Computed values

We ran r2SCAN+rVV10 on HfAs₂S₂ [P-3m1] and found that its crystallographic density Dx is 5.52 g/cm^3, its decomposition energy (negative if stable) is 2 meV atom⁻¹ and its cohesive energy is 4.87 eV/atom.
When MgSc4Ti11N17 [P1] (wavelength: 633, thickness: 10) is calculated with r²SCAN, the b* value is -6, the CIELAB chroma is 6, the solar-weighted absorptance of a planar surface is 54 %, the daylight transmittance at a film thickness of 10 nm is 63 %, the bandwidth of hyperbolic dispersion is 0.00 eV and the absolute reflectance anisotropy between polarizations at 633 nm is 13 points.
When Al₇Os₄Ge [P4mm] is calculated with r²SCAN, the root mean square Fermi velocity is 3.35 10⁵ m/s, the intraband plasma frequency for a-axis polarisation is 2.06 eV, the b-axis plasma frequency is 2.06 eV and the c-axis plasma frequency is 3.45 eV.
When PtMnCdCuO₆ [Pmma] (temperature: 300) is calculated with r2SCAN+rVV10, the 4-phonon to total scattering rate ratio for heat-carrying modes (phonon BTE, r2SCAN, 300 K) is 5.1 % and the MFP below which phonons contribute 50% of κ_lat at 300 K (r²SCAN, BTE) is 85.5 nm.
We ran B3LYP on Li2Ti3Pd2AuInAl2 [Imm2] (remark: without LO-TO splitting) and found that its highest-frequency Γ mode without LO–TO splitting is 425 1/cm.
We ran r2SCAN+rVV10 on tin tungstate (SnWO₄) [P2₁/m] and found that its volume per atom is 18 A^3/atom. When SnWO4 (Pnna) is measured, the volume is 13.65 Å³/atom (diffraction).
When NpAgO₄ [P2₁/c] is calculated with r²SCAN, the heat of formation is -2.0 eV/atom.
We ran HSE on ordered Mg₀.₅Hg₀.₁₂₅Cd₀.₂₅Zn₀.₁₂₅Sb₂ [P1] and found that its calculated min. direct gap is 0.81 eV.
When the NbTi₂Se(001) surface [P4/nmm] is calculated with r²SCAN, the WF is 4.2 eV.
We ran r²SCAN on Ca₂O [P4₂/mnm] and found that its heat of formation is -1.9 eV/atom.
When CdTiSnSe4Br2 [P3m1] is calculated with G0W0@r2SCAN, the onset of fast impact ionization (II) by conduction electrons in one-shot GW is 4.6 eV, the calculated G₀W₀ QP energy gap taken as input to the ionization rates is 0.91 eV, the hole energy at the onset of rapid impact ionization from G₀W₀ is 3.1 eV and the electron lifetime τ(Ec + 15 eV) from G_0W_0 is 0.62 fs.
When Lu2Au3Al5 [Cmc21] is calculated with r²SCAN, the volume per atom is 18 A^3/atom.
When the (103) surface of YB2C2 [I4/mcm] is calculated with r²SCAN, the surface formation energy is 1.9 J/m^2.
When Sc₄CaB₄ON₂ [P3m1] is calculated with r²SCAN, the G-modulus is 158 GPa and the E is 368 GPa.
We ran Boltzmann transport at a constant relaxation time (r2SCAN's bands fitted to HSE06's, with spin-orbit coupling) on ordered Mg₀.₂₅Cd₀.₇₅Sb₂ [C222] (temperature: 300, bands: hse06, doping: 19) and found that its S (p = 10¹⁹ cm⁻³, T = 300 K, constant τ) is 276 μV/K, its hole inertial (conductivity) effective mass at 300 K for p = 10¹⁹ cm⁻³ is 0.40 m₀, its Fermi surface complexity factor at a hole concentration of 10¹⁹ cm⁻³ and 300 K is 3.1, its p-type PF_max (300 K, τ = 10 fs) is 19.0 μW/(cm K²), its peak thermoelectric power factor (PF) for holes along the most favourable axis at 300 K with a constant relaxation time of 10 fs is 23.5 μW/(cm K²) and its p-type power factor anisotropy at 300 K (best-axis peak over worst-axis value at the same doping) is 2.0.
We ran r²SCAN on Al₃Hf₃C [Fd-3m] and found that its G-modulus is 90 GPa and its E is 223 GPa.
We ran r²SCAN on the MgZn2-type Ru₂Zr(0001) surface and found that its surface formation energy is 2.7 J/m^2.
When VNi₆O₈ [Fm-3m] is calculated with r2SCAN+U, the crystallographic density Dx is 6.05 g/cm^3.
When MgAl2Se4 [R-3m] is calculated with r2SCAN+rVV10, the magnetization M is 0.0 μB per atom.
When the (110) facet of boron oxide (B₂O₃) [I2₁3] is calculated with r²SCAN, the surface formation energy is 0.2 J/m^2. When B2O3 (phase not stated) is measured, the mean surface energy is 0.096 J/m² (solid).
We ran strained cells' levels (r2SCAN, without spin-orbit coupling) on stannite CdCu₂SiTe₄ (temperature: 600, bands: hse06, carriers: holes, doping: 19) and found that its DP constant for holes is 2.1 eV.
We ran HSE on WMn₂ZnN₄ [I-4] and found that its magnetization M is 0.0 μB per atom.
When Ga₄GeS₄ [Pa-3] is calculated with HSEsol, the volume per atom is 21 A^3/atom.
When chalcopyrite SnMgAs₂ is calculated with an optimally tuned hybrid (PBE-based), the tuned amount of Fock exchange in the short range is 27.0 % and the Wannier spread Ω of the orbital used for tuning is 3.22 Å².
When zinc tin phosphide (ZnSnP₂) [Pmc2₁] is calculated with HSE, the calculated min. direct gap is 1.42 eV. In experiments on ZnSnP2 (I-42d), the band gap is 1.66 eV.
We ran AMSET without the carriers' screening of phonons (r2SCAN's bands fitted to HSE06's, with spin-orbit coupling) on Zr₂LaNaN₄ [R-3m] (temperature: 300, bands: hse06, carriers: electrons, doping: 19) and found that its Seebeck coefficient calculated with AMSET at 300 K and an electron concentration of 10¹⁹ cm⁻³ is -339 μV/K, its (S²σ)_max (n-type, T = 300 K, AMSET) is 10.3 μW/(cm K²), its maximum n-type power factor along the best axis at 300 K (AMSET) is 12.2 μW/(cm K²), its AMSET n-type PF_best/PF_worst at 300 K and the optimal doping for the best axis is 1.9 and its zT_max (n-type, 300 K, assumed κ_lat) is 0.29.
When CuBeF4 [C2/c] is calculated with r2SCAN+U, the maximum local magnetic moment is 0.81 μ_B, the magnetic polarization J is 0.00 T and the min(E_non-FM) − EFM is -1 meV per magnetic atom.
We ran r2SCAN+rVV10 on Pb6CdTe7 [R-3] and found that its heat of formation is -0.5 eV/atom.
We ran r²SCAN on the AlLa₂I₃(0001) surface [P-3m1] and found that its WF is 4.1 eV.
We ran r²SCAN on Re₂Sc [P6₃/mmc] and found that its crystallographic density Dx is 13.50 g/cm^3, its decomposition energy (negative if stable) is -174 meV atom⁻¹, its cohesive energy is 6.65 eV/atom and its density of states at the Fermi energy is 0.63 per eV per atom.
We ran DD-RSH-CAM with spin-orbit coupling on ordered GaSb₀.₂₅As₀.₇₅ [P-43m] and found that its calculated VBM–CBM gap is 0.7 eV. When GaSb0.25As0.75 (alloy, F-43m) is measured, the band gap is 1.08 eV (film, 300 K, photoemission).
When Zn3MoO6 [R3] is calculated with r2SCAN+U, the heat of formation is -1.8 eV/atom.